{"formula": "RbCu4Br5", "sg": "F-43m, no. 216", "xc": "HSEsol", "E_form [eV per atom]": -0.66}
{"formula": "MgV2O6", "sg": "C2/c", "xc": "r2SCAN", "E_form [eV per atom]": -2.68, "lab value": "MgV2O6 (C2/m): formation enthalpy = -526.19 kcal/mol (298 K)"}
{"formula": "CaMnGe", "sg": "Amm2, no. 38", "xc": "r2SCAN", "E_form [eV per atom]": -0.52}
{"formula": "Mn2TeO6", "sg": "Pmn21, no. 31", "xc": "PBE", "E_form [eV per atom]": -1.27}
{"formula": "LuYF6", "sg": "P21/m, no. 11", "xc": "r2SCAN", "E_form [eV per atom]": -4.44}
{"formula": "Cs2PdF4", "sg": "P4/mmm, no. 123", "xc": "r²SCAN+rVV10", "E_form [eV per atom]": -2.41}
{"formula": "SrBeS2", "sg": "I-42d, no. 122", "xc": "PBE", "E_form [eV per atom]": -1.46}
{"formula": "As5O6F3", "sg": "R3, no. 146", "xc": "PBE", "E_form [eV per atom]": -1.45}
{"formula": "KMn2O4", "sg": "P21/m, no. 11", "xc": "r²SCAN+U", "E_form [eV per atom]": -2.00}
{"formula": "Ba2ZnI4F2", "sg": "P-4m2", "xc": "r2SCAN", "E_form [eV per atom]": -2.35}
{"formula": "Hf3Cu4Ge2", "sg": "P-62m, no. 189", "xc": "r2SCAN", "E_form [eV per atom]": -0.47}
{"formula": "NaAgF4", "sg": "C2/m", "xc": "r2SCAN", "E_form [eV per atom]": -1.86}
{"formula": "Y2Tc3Os", "sg": "R-3m", "xc": "r2SCAN", "E_form [eV per atom]": -0.20}
{"formula": "LiCaAgC4", "sg": "C2, no. 5", "xc": "r2SCAN", "E_form [eV per atom]": 0.25}
{"formula": "pyrochlore PbTiO3", "xc": "r²SCAN+rVV10", "E_form [eV per atom]": -2.39, "lab value": "PbTiO3 (P4mm): formation enthalpy = -1191 kJ/mol, or -2.468 eV/atom (single crystal, 298 K, Knudsen effusion mass spectrometry with DSC heat capacities)"}
{"formula": "ZrCoGaAl4", "sg": "Pmm2, no. 25", "xc": "r2SCAN", "E_form [eV per atom]": -0.48}
{"formula": "Li2SrCa2O4", "sg": "R-3m, no. 166", "xc": "r2SCAN", "E_form [eV per atom]": -2.72}
{"formula": "Sr3Mn2O6(O2)", "sg": "Cm, no. 8", "xc": "r²SCAN+U", "E_form [eV per atom]": -2.41}
{"formula": "Na3SrBiO5", "sg": "P-1, no. 2", "xc": "r2SCAN", "E_form [eV per atom]": -1.81}
{"formula": "TmO(OH)", "sg": "Pmn21, no. 31", "xc": "optB86b-vdW", "E_form [eV per atom]": -2.80}
{"formula": "PbSnTe2", "sg": "R3m, no. 160", "xc": "r2SCAN", "E_form [eV per atom]": -0.38}
{"formula": "KNaMn2O4", "sg": "P21/m, no. 11", "xc": "r²SCAN+U+rVV10", "E_form [eV per atom]": -1.99}
{"formula": "SrPtIn2", "sg": "Cmcm, no. 63", "xc": "r2SCAN", "E_form [eV per atom]": -0.80}
{"formula": "LiMnO4", "sg": "Cmcm, no. 63", "xc": "r²SCAN+U", "E_form [eV per atom]": -1.30}
{"formula": "HfOs2", "sg": "P63/mmc, no. 194", "xc": "r2SCAN", "E_form [eV per atom]": -0.43}
{"formula": "RbCo2TaS4", "sg": "Cm, no. 8", "xc": "r²SCAN+rVV10", "E_form [eV per atom]": -0.89}
{"formula": "CsMgCd", "sg": "I-42m, no. 121", "xc": "r2SCAN", "E_form [eV per atom]": 0.06}
{"formula": "K2TiS3", "sg": "Amm2, no. 38", "xc": "r2SCAN", "E_form [eV per atom]": -1.56}
{"formula": "VCo6Be16", "sg": "Fd-3m, no. 227", "xc": "r2SCAN", "E_form [eV per atom]": 0.02}
{"formula": "Lu2BeO4", "sg": "P21/m, no. 11", "xc": "r2SCAN", "E_form [eV per atom]": -3.55}
{"formula": "PNH2Br3", "sg": "P1", "xc": "r2SCAN", "E_form [eV per atom]": -0.29}
{"formula": "La2MnTcO6", "sg": "R-3", "xc": "r²SCAN+U", "E_form [eV per atom]": -2.91}